Formula, Space group, System, Method, Result, measured
MgBeSiC2, P3m1, -, HSE06+D3, calculated band gap 2.20 eV, -
BiLi7Se2, #72, -, DFT (r2SCAN), density 3.74 g/cm³; energy above competing phases 43 meV/atom; cohesive energy 2.90 eV/atom, -
CsLaThTiO6, P4/nmm, -, DFT (r2SCAN), shear modulus 44 GPa; Young's modulus 112 GPa, -
Ra9Sn4O17, I-4, interstitial O, DFT (r2SCAN), volume that one added O atom takes up 10.7 Å³; change of the cell's net moment with one O atom added 2 μB, -
Ta6B4C5 (001), #12, -, DFT (r2SCAN), surface energy 1.44 J/m2, -
HfY13Ge7Se7, #2, -, hybrid DFT (HSE06), net moment 0.00 μB/atom, -
Y2CaSe4, #122, "neutral point defect V_Y, Y-rich", r2SCAN+rVV10, defect formation energy 7.88 eV, -
lithium chromate (Li2CrO4), #148, -, DFT (r2SCAN), volume 12.4 Å³/atom, volume = 12.68 Å³/atom (diffraction)
CaBiO2Cl, I4mm, -, "r2SCAN+rVV10, Reuss's bound at 300 K", Reuss bulk modulus at 300 K by r2SCAN 38.9 GPa, -
Sn5MgCa4F30, #2, -, DFT (r2SCAN), "electrons' distance to the next band at their edge 1.07 eV; holes' least distance to the next band, among the states near their edge 0.00 eV; hole mass in the lightest direction 12.55 mₑ; distance from the holes' edge to the other spin's 0.00 eV; holes' distance to the next band at their edge 0.02 eV", -
RbLa4Sb3S2, R3m, -, hybrid DFT (HSE06), calculated band gap 0.26 eV, -
ScPSe, #62, -, DFT (r2SCAN), mean surface energy of the equilibrium shape 0.32 J/m²; share of the equilibrium shape on its main form of face 65 %; flatness of the equilibrium shape 4.2; elongation of the equilibrium shape 1.02; sphericity of the equilibrium shape 0.65; formation energy of a 5 nm particle -1.343 eV per atom, -